Calculated properties

Within PET-MAD-S 1.6 (machine-learned potential), SnGaKS$_4$ in #82 (ε$_{biax}$ = -1.5% in the (001) plane) is found to have a cell volume per atom of 28.0 Å³/atom.
Within MACE-MPA-0 (machine-learned potential), AuSr$_2$O$_2$I in #166 is found to have a bulk elastic modulus of 40 GPa.
Within GGA-PBEsol, TaCa$_2$RbO$_5$ in #71 is found to have a ΔH$_f$ of -2.88 eV atom⁻¹.
Within optB88-vdW, Sn4Se3Te in R-3m (+1.5% biaxial strain in the (0001) plane) (remark: without LO-TO splitting) is found to have a highest Γ-point phonon frequency of 144 cm⁻¹.
Within PET-MAD-S 1.6 (machine-learned potential), V2WMo in Fm-3m (at 1.5 GPa) (remark: without LO-TO splitting) is found to have a highest Γ-point phonon frequency of 265 cm⁻¹.
tellurium disulfide (TeS$_2$) in #5 (ε$_{biax}$ = +2.4% in the (100) plane) was studied in HSE06+D3(BJ), where its computed E$_g$^dir equals 1.935 eV.
K$_3$CsFr$_2$I$_6$ in #12 was studied in PET-MAD-S 1.6+D3(BJ) (machine-learned potential), where its cell volume per atom equals 51.3 Å³/atom.
Mg2Y3In in P-3m1 was studied in r2SCAN+D3(BJ)-ATM, where its computed electronic band gap equals 0.00 eV.
NiTiSi$_2$ in #129 was studied in GGA-PBEsol, where its frequency of the lowest Γ-point optical mode (negative values denote imaginary frequencies) equals 155.3 cm⁻¹, its basal-plane resistivity due to electron-phonon scattering at 300 K equals 20.93 μΩ-cm, its phonon-limited resistivity along the c axis at 300 K equals 37.75 μΩ-cm, its electron-phonon coupling strength λ equals 0.259 and its electronic MFP λ$_e$ (T = 300 K) equals 6.045 nm.
Within SevenNet-0 (machine-learned potential), AuNiO2 in R-3m is found to have a frequency of the lowest Γ-point optical mode (negative values denote imaginary frequencies) of 74.80 cm⁻¹.
Within vdW-DF3-opt1, Mg$_3$CaSe$_4$ in #8 (under uniaxial strain of -1.2% in the [010] direction) is found to have a cell volume per atom of 27.9 Å³/atom.
IrRh$_5$ in #123 was studied in r2SCAN meta-GGA, where its basal-plane resistivity due to electron-phonon scattering at 300 K equals 5.573 μΩ-cm, its phonon-limited resistivity along the c axis at 300 K equals 6.196 μΩ-cm, its electron-phonon coupling strength λ equals 0.414 and its electronic MFP λ$_e$ (T = 300 K) equals 7.054 nm.
Within optB88-vdW, inverse perovskite SnCa$_3$O (+1.5% (111) biaxial strain, out-of-plane dimension fixed) is found to have a strain energy per atom of 4.336 meV/atom and a mean in-plane stress σ$_∥$ (positive = tensile) of 2.150 GPa.
Within GGA-PBEsol, GaCoRuGe in #216 is found to have a density of states within about 0.2 eV of the Fermi energy of 0.454 states/eV per atom, an average Fermi velocity of 3.111 10⁵ m/s, a G$_{Hill}$ of 54.24 GPa, an aggregate Young's modulus Y (VRH) of 149.9 GPa, an elastic tensor component C$_{11}$ of 306.7 GPa and an elastic tensor component C$_{12}$ of 164.0 GPa.
Within PET-OMat-S+D3(BJ) (machine-learned potential), Hg$_2$Cd$_2$MgTe$_5$ in #160 (ε$_{biax}$ = -1% in the (0001) plane) is found to have a frequency of the lowest Γ-point optical mode (negative values denote imaginary frequencies) of 14.57 cm⁻¹.
Within GGA-PBEsol, Co$_2$CsP$_2$ in #139 (under uniaxial strain of +0.8% in the [001] direction) is found to have a cell volume per atom of 19.0 Å³/atom.
Within rVV10, YBi3S4Se2 in Pm is found to have a ΔH$_f$ of -0.84 eV atom⁻¹.
AlB$_2$P$_2$Sb in #156 was studied in revTPSS, where its harmonic average of the effective mass of holes over crystal directions equals 0.283 m0.
Within r2SCAN meta-GGA, Heusler TiCo2Al in Fm-3m (+2.4% biaxial strain in the (001) plane) is found to have a density of states within about 0.2 eV of the Fermi energy of 0.317 states/eV per atom, an average Fermi velocity of 4.090 10⁵ m/s, a spin polarization near the Fermi level of 97.34 %, a maximum local spin moment of 0.845 Bohr magnetons, a strain energy per atom of 14.33 meV/atom and a mean in-plane stress σ$_∥$ (positive = tensile) of 7.459 GPa. Experiment gives unstrained TiCo2Al (Fm-3m) an ordered moment of 0.35 μB (for Co).
Within revM11, MgZrN2 in I41/amd (-2% biaxial strain in the (001) plane) is found to have a computed E$_g$^dir of 6.801 eV.
HfSSe in #31 was studied in rVV10 (remark: without LO-TO splitting), where its highest Γ-point phonon frequency equals 299 cm⁻¹.
Within r2SCAN+D3(BJ), PtSnS$_2$Te$_2$ in #10 is found to have a cell volume per atom of 25.8 Å³/atom.
Tl$_2$Li$_2$SSe$_3$ in #5 was studied in optB88-vdW, where its frequency of the highest optical mode at Γ in the computed cell equals 381.1 cm⁻¹.
Within r2SCAN+D3(BJ), zirconium trisulfide (ZrS$_3$) in #11 (under uniaxial strain of +0.75% in the [100] direction) is found to have a maximum first-shell Zr–neighbour separation r$_{max}$ of 2.735 Å and an average Poisson strain of -0.098 %.
In$_2$AgAuNi in #156 was studied in GGA-PBEsol (remark: without LO-TO splitting), where its highest Γ-point phonon frequency equals 198 cm⁻¹.
LuGeS in #129 was studied in MACE-MPA-0 (machine-learned potential), where its elastic tensor component C$_{44}$ equals 48.21 GPa, its ν$_{VRH}$ equals 0.249, its longitudinal sound speed in the polycrystalline material equals 4.534 km s⁻¹, its polycrystalline transverse sound velocity equals 2.622 km s⁻¹ and its Debye temperature Θ$_D$ from the average sound velocity equals 322.7 K.
Within mBJ, GeSi$_7$C$_8$ in #216 is found to have a harmonic average of the effective mass of holes over crystal directions of 0.503 m0.
Within GGA-PBEsol, Zn$_2$MgSrBa$_2$Se$_6$ in #12 is found to have a polycrystalline transverse sound velocity of 2.015 km s⁻¹ and a Debye temperature Θ$_D$ from the average sound velocity of 222.3 K.
Within AM05, Al$_3$Ti$_6$C$_2$N in #8 (ε$_{biax}$ = +2.4% in the (010) plane) is found to have a density of states within about 0.4 eV of the Fermi energy of 0.470 states/eV per atom, a strain energy per atom of 16.42 meV/atom and a mean in-plane stress σ$_∥$ (positive = tensile) of 7.690 GPa.
ScRhNiIn in F-43m was studied in HISS (remark: without LO-TO splitting), where its highest Γ-point phonon frequency equals 241 cm⁻¹.
Within GGA-PBEsol, InLi$_2$O$_2$F in #164 (remark: without LO-TO splitting) is found to have a highest Γ-point phonon frequency of 553 cm⁻¹.
BiCaO$_2$I in #107 (in the PbBiO$_2$I lattice) was studied in rMGGAC, where its median of the energy distribution of optical transitions equals 7.026 eV.